Simulation summary

Formula	Case	Method	Theoretical minimum vertical band gap [eV]	observed
hexagonal molybdenum(IV) telluride	under uniaxial strain of +1% in the [0001] direction	rVV10	0.948	unstrained MoTe2 (P63/mmc): smallest direct gap = 1.06 eV (spectroscopic ellipsometry)